Calculated properties

At the r²SCAN+D3(BJ) level, monoclinic diantimony trisulfide (C2/m, monoclinic) (+3% biaxial strain parallel to (001), zero out-of-plane strain) (remark: without LO-TO splitting) shows a highest zone-center phonon frequency of 341 cm-1. According to SevenNet-0 (machine-learned potential), rhombohedral ordered Hf0.6Zr0.4N (R-3m, rhombohedral) (remark: without LO-TO splitting) has a highest zone-center phonon frequency of 488 cm-1. At the DFT-PBEsol level, tetragonal YScN2 (P4/mmm, tetragonal) (remark: without LO-TO splitting) shows a highest zone-center phonon frequency of 525 cm-1. At the DFT-PBEsol level, rhombohedral GaAlPAs (R3m, rhombohedral) (biaxial ε∥ = +0.5%, (11-20) plane) (remark: without LO-TO splitting) shows a highest zone-center phonon frequency of 417 cm-1. According to DFT-PBEsol, trigonal palladium ditelluride (P-3m1, trigonal) (-1% [1-100] uniaxial strain) (remark: without LO-TO splitting) has a highest zone-center phonon frequency of 186 cm-1. At the rVV10 level, hexagonal boron nitride (P-6m2, hexagonal) (remark: without LO-TO splitting) shows a highest zone-center phonon frequency of 1325 cm-1. As measured, BN (hexagonal, P63/mmc) has a highest zone-centre phonon of 1370 cm⁻¹ (Lorentz oscillator parameters from literature infrared data). At the DFT-r2SCAN level, NiAs-type BaO (P63/mmc) (remark: without LO-TO splitting) shows a highest zone-center phonon frequency of 432 cm-1. In experiments on BaO (Fm-3m), the highest zone-centre phonon is 146 cm⁻¹ (infrared TO mode). According to GFN1-xTB (tight binding), trigonal ordered Ga0.5Al0.5P (P3m1, trigonal) (-0.8% [0001] uniaxial strain) (remark: without LO-TO splitting) has a highest zone-center phonon frequency of 370 cm-1. According to PET-OMAD-S (machine-learned potential), NbSi7C4Ge4 (P3m1) (remark: without LO-TO splitting) has a highest zone-center phonon frequency of 836 cm-1. According to DFT-PBEsol, rutile-type silicon(IV) oxide (at a pressure of 2 GPa) (remark: without LO-TO splitting) has a highest zone-center phonon frequency of 934 cm-1. In the lab, SiO2 (rutile (stishovite), P42/mnm) at ambient pressure shows a highest zone-centre phonon of 967 cm⁻¹ (Raman scattering). At the MACE-MPA-0 (machine-learned potential) level, Ag3CuAu8 (C222) (remark: without LO-TO splitting) shows a highest zone-center phonon frequency of 197 cm-1. According to DFT (LDA), tetragonal KCuTiN2 (P-4m2, tetragonal) (remark: without LO-TO splitting) has a highest zone-center phonon frequency of 560 cm-1. At the PET-OMat-S (machine-learned potential) level, GeIn2S2Te2 (I-4m2) (remark: without LO-TO splitting) shows a highest zone-center phonon frequency of 224 cm-1. At the DFT (LDA) level, hexagonal NbSiC2 (P63mc, hexagonal) (remark: without LO-TO splitting) shows a highest zone-center phonon frequency of 731 cm-1. At the PET-OMAD-S+D3(BJ) (machine-learned potential) level, gallium(III) antimonide-I (-2.4% [001] uniaxial strain, lateral dimensions fixed) (remark: without LO-TO splitting) shows a highest zone-center phonon frequency of 233 cm-1. Experiment gives GaSb (F-43m) a highest zone-centre phonon of 226 cm⁻¹ (by Raman scattering, on a bulk sample). At the DFT-PBE level, trigonal InGaAlN3 (P3m1, trigonal) (biaxial ε∥ = +1.5%, (11-20) plane) (remark: without LO-TO splitting) shows a highest zone-center phonon frequency of 605 cm-1.